| Crystal | Symmetry | System | measured | Method | Remark | Result |
|---|---|---|---|---|---|---|
| CrFeAs | P4/nmm | - | CrFeAs (P-62m): band gap 0 eV (metallic, no gap) | AM05 | doubtful | theoretical band gap Eg 0.00 eV |
| HgZnSeTe | R3m | (11-20) surface, 8.8 Å thick | - | DFT-PBE | - | average nearest-neighbour interatomic distance 2.573 Å; vertical distance between the film's topmost and bottommost nuclei 7.638 Å; minimum nearest-neighbour distance 2.452 Å |
| In2PAs | R3m | (11-20) surface, 10.6 Å thick | - | PET-OMAD-S (machine-learned potential) | - | E_surf 0.59 J/m2 |
| Li2PtSb | F-43m | neutral Sb vacancy, 32-atom cell | - | optB88-vdW | - | DOS near EF (about ±0.4 eV) 0.314 states/eV per atom |
| ilmenite-type LiTaO3 | - | - | LiTaO3 (R3c): band gap 4.7 eV | DFT-PBE | - | theoretical widest gap in the density of states around EF 4.412 eV; theoretical HOMO-LUMO gap 4.412 eV |
| RuGe | Pm-3m | - | - | AM05 | - | bulk elastic modulus 245 GPa |
| Ba2SrTi3O9 | P-3m1 | - | - | DFT-PBEsol | doubtful: it includes the strain energy of another functional's geometry | formation energy from the elements -3.19 eV atom⁻¹ |
| CsCl-type TaMo | - | (110) surface, 18.1 Å thick | - | DFT-PBE | - | DOS near EF (about ±0.2 eV) 0.757 states/eV per atom |